Simulation summary

formula & symmetry & case & functional & remark & result & measured \\
\hline
2H-silver & - & - & PBE & - & N(E) within ~0.2 eV of E_F 0.278 states/eV per atom; average electron speed at the Fermi level 13.44 10⁵ m/s & - \\
Pd4GeV & P-6m2 & - & MACE-MPA-0 (machine-learned potential) & - & K_0 151 GPa & - \\
orthorhombic Pb2CdWO6 & Imm2 & - & HSE06@PBE & - & theoretical minimum vertical band gap 4.646 eV & - \\
monoclinic ordered W0.5Mo0.5O3 & P2_1/m & - & HSE06@PBE & - & theoretical bandgap 2.85 eV & - \\
tetragonal RbLaSn2O6 & P4/mmm & - & SevenNet-l3i5 (machine-learned potential) & - & stiffness matrix element C44 76.46 GPa; ν_H 0.257; polycrystalline longitudinal sound velocity 6.231 km/s; v_t (polycrystal) 3.563 km/s; θ_D from the mean sound velocity 488.7 K & - \\
tetragonal MgLaYO4 & I4mm & - & PBEsol & - & electron effective mass 0.53 m_e & - \\
tetragonal Cd3Al & P4/mmm & - & PBE & - & volumetric mass density 7.071 g/cm^3; mean nearest-neighbor separation 3.071 Å; cell length a 3.090 Å; c 8.962 Å; mean Cd-site bond distance (CN = 12) 3.131 Å & - \\
tetragonal BiGaO3 & I4/mcm & - & mBJ & - & orientationally averaged effective hole mass (harmonic average) 1.797 m_e & - \\
orthorhombic InAlPAs & Pmm2 & - & PBEsol & - & longest As–X distance (X = first-shell neighbor) 2.601 Å & - \\
rhombohedral lithium niobate & R3c & uniaxially strained by -0.5% along [11-20] & PBE & - & mean atomic volume 10.9 Å³ per atom & unstrained LiNbO3 (R3c): volume 10.62 Å³/atom (293 K, diffraction) \\
CdZnO2 & P3m1 & - & MACE-MPA-0+D3(BJ) (machine-learned potential) & without LO-TO splitting & highest phonon wavenumber at q = 0 (without LO–TO splitting) 531 cm⁻¹ & - \\
rhombohedral Li2GeMoO6 & R-3 & shear strain of +1.5% between the [11-20] and [1-100] directions & optB88-vdW & - & theoretical bandgap 2.00 eV & - \\